| Crystal | Space group | Case | Method | Remark | Result | measured |
|---|---|---|---|---|---|---|
| Ba$_2$SrZr$_2$TiO$_9$ | P-3m1 | on the lattice of Ba2SrZr2PbO9 | mTASK | - | computed minimum direct band gap 3.823 eV | - |
| Ca$_3$Ga$_2$O$_6$ | I4/mmm | - | MACE-MPA-0 (machine-learned potential) | - | min. optical phonon freq. at Γ (imag. as negative) 70.21 cm⁻¹ | - |
| Ir$_2$SbAsS$_2$ | P2$_1$ | +6.75% shear strain between [100] and [010] | PBEsol | doubtful | hole effective mass m$_h$* harmonically averaged over directions 0.446 mₑ | - |
| Fr$_3$RbCu$_4$ | Pmmm | - | vdW-DF2 | - | average volume per atom 45 Å³/atom | - |
| PuSe$_2$ | P4/nmm | +1.5% biaxial strain in the (001) plane | r²SCAN | - | average volume per atom 24 Å³/atom | - |
| Ti$_2$MnCoSb$_2$ | R3m | - | BEEF-vdW | - | magnetization M 0.3 μB per atom | - |
| Zr$_5$Al$_2$Ge$_3$ | R-3m | - | HSE06 | - | average volume per atom 21 Å³/atom | - |
| SrGeF$_6$ | Fm-3m | - | SCAN | doubtful | hole effective mass m$_h$* harmonically averaged over directions 6.546 mₑ | - |
| UBi | Fm-3m | - | SevenNet-l3i5 (machine-learned potential) | - | average volume per atom 32 Å³/atom | volume = 32.22 Å³/atom (diffraction) |
| HfGeW₂Si₂ | Amm2 | - | PBEsol | - | N(E) within ~0.2 eV of E$_F$ 0.471 states/eV per atom | - |
| SrAu2GeS2Se2 | P1 | - | SevenNet-0 (machine-learned potential) | doubtful: it relaxed to a cell whose proportions differ from the given one's by over 8% | transverse acoustic velocity v$_T$ in polycrystalline form 0.783 km s⁻¹; Θ$_D$ (elastic) 83.04 K | - |
| Pb3CdSe4 | I4/mmm | - | GW (G₀W₀@r²SCAN) | - | computed minimum direct band gap 0.856 eV; median optical transition energy E$_{med}$ 3.206 eV | - |
| Pt$_3$Pd$_2$In | Fddd | -3% biaxial strain in the (001) plane, other dimensions held | r²SCAN | - | N(E) within ~0.4 eV of E$_F$ 0.755 states/eV per atom; mean in-plane stress σ$_∥$ (positive = tensile) -16.61 GPa | - |
| CuFeBi | P4/nmm | - | PET-OMat-S (machine-learned potential) | without LO-TO splitting | ω$_{max}$(Γ) 215 cm⁻¹ | - |
| SnGeSi$_4$ | P3m1 | - | HSE03 | - | computed minimum direct band gap 0.704 eV | - |
| CrB-type ScSi | - | +1% biaxial strain in the (100) plane | mBEEF | - | N(E) within ~0.2 eV of E$_F$ 0.500 states/eV per atom; mean Fermi speed 4.468 10⁵ m/s; total energy per atom referenced to zero strain 1.653 meV/atom; mean in-plane stress σ$_∥$ (positive = tensile) 1.851 GPa | - |
| Fe | Fm-3m | +1% uniaxial strain along [111] | LDA | doubtful | magnetization M 0.3 μB per atom | unstrained Fe (Im-3m): saturation moment per atom = 2.22 μB (from saturation magnetisation) |
| InAl$_6$BN$_8$ | P3m1 | - | PBEsol | doubtful: the cell is unstable against strain in DFT | elastic tensor component C$_{11}$ 234.4 GPa; elastic tensor component C$_{12}$ 231.5 GPa; elastic tensor component C$_{13}$ 108.4 GPa; elastic tensor component C$_{33}$ 405.3 GPa; elastic tensor component C$_{44}$ 82.37 GPa | - |
| LuV$_2$ | P6/mmm | - | HSE06 | - | average volume per atom 18 Å³/atom | - |
| rhombohedral LaFeO$_3$ | R-3c | +2% uniaxial strain along [11-20], other dimensions held | HSE06 | doubtful: the cells may differ in a second way, such as a distortion that only some of them made, so their differences needn't come from the stated change | computed E$_{gap}$ 1.9 eV | - |
| Mn₃FeCoGe₃ | P6₃22 | - | r²SCAN | - | magnetization M 1.6 μB per atom | - |
| C8H9FN2O3 | P-1 | - | r²SCAN+D3(BJ) | - | ΔH$_f$ -0.5 eV per atom | - |
| vacancy-ordered double perovskite Rb2PtCl6 | Fm-3m | +1% biaxial strain in the (001) plane | PBEsol | - | average volume per atom 27 Å³/atom | unstrained Rb2PtCl6 (Fm-3m): volume = 26.81 Å³/atom (diffraction) |
| ZnAlSbSe | R3m | on the lattice of CdAlSbSe | HSE06 | - | computed E$_{gap}$ 0.8 eV | - |
| CoAgCuAl | Pmmm | on the lattice of PtAgCuAl | PBEsol+SOC | - | magnetization M 0.0 μB per atom | - |
| Sn$_9$C$_7$ | P3m1 | - | r²SCAN+rVV10 | - | volumetric mass density 6.676 g cm⁻³; mean distance to the closest neighbouring atom 2.178 angstrom; unit-cell parameter a 3.228 angstrom; cell length c 31.77 angstrom; average first-shell bond length around the Sn site 2.834 angstrom | - |
| Bi$_3$SbSe$_2$Te$_4$ | Pm | +2% biaxial strain in the (010) plane, other dimensions held | rev-vdW-DF2 | - | total energy per atom referenced to zero strain 5.407 meV/atom; mean in-plane stress σ$_∥$ (positive = tensile) 1.257 GPa | - |
| Zn5S2Se2Te | R3m | - | r²SCAN | - | volumetric mass density 6.021 g cm⁻³; mean distance to the closest neighbouring atom 2.604 angstrom; unit-cell parameter a 3.728 angstrom; cell length c 46.52 angstrom; average Zn-site bond length (6 nearest neighbors) 2.656 angstrom | - |
| LiGe$_6$ | Cmcm | - | r²SCAN | - | N(E) within ~0.4 eV of E$_F$ 0.270 states/eV per atom | - |
| Zr$_7$Mo | I4/mmm | - | EAM (force field) | - | min. optical phonon freq. at Γ (imag. as negative) 32.27 cm⁻¹ | - |
| WMo$_3$CrC$_5$ | Amm2 | - | r²SCAN | - | average volume per atom 10 Å³/atom | - |
| LaGaWO$_6$ | P312 | - | GW (G₀W₀@r²SCAN) | - | computed E$_{gap}$ 4.5 eV | - |